Calculated properties

Cs3Co4O8 (space group P2) by r²SCAN+U → calculated density 4.47 g/cm^3
tetragonal KAuSe2 (space group #127) by r2SCAN → volume 27.9 Å^3/atom; vs expt.: volume 27.16 Å³/atom (diffraction)
tetragonal CaN2 (space group #139) by r2SCAN → calculated density 2.98 g/cm^3
orthorhombic BeB2C2 (space group #59), compare: elements by PBEsol → band gap calculated with the PBEsol functional 0.09 eV
orthorhombic Ni5Ga3Ge2 (space group #63) by r2SCAN → calculated bandgap energy 0.00 eV
hexagonal MoS2 (space group #194) by HSE06+D3 → calculated minimum vertical gap between the valence and conduction bands 2.27 eV, calculated density 5.33 g/cm^3, formation energy ΔEcp relative to the most competing phases -263 meV per atom; vs expt.: density 4.9982 g/cm³ (molybdenite, 299 K, X-ray diffraction)
tetragonal ordered GaAs0.25P0.75 (space group #121) by HSE06 → calculated bandgap energy 2.07 eV; vs expt.: GaAs0.25P0.75 (alloy, F-43m): band gap 2.12 eV (300 K, indirect, single-crystal epitaxial film, optical measurement)
orthorhombic BaLuCuSe3 (space group #63) by r2SCAN → volume 25.3 Å^3/atom
tetragonal Eu2MgF6 (space group #139) by r2SCAN → calculated minimum vertical gap between the valence and conduction bands 1.11 eV
monoclinic LiV2O4 (space group #8) by a test of r²SCAN+U's magnetic order (no splitting calculated) → average altermagnetic spin splitting (HSE06) 0.000 eV
monoclinic Ca2NiFeO6 (space group #14) by r2SCAN → calculated density 4.72 g/cm^3, cohesive energy per atom 5.13 eV/atom, density of states at the Fermi energy 0.16 per eV per atom
BeCrCl4 (space group I4/mcm) by r²SCAN+U+rVV10 → volume 26.9 Å^3/atom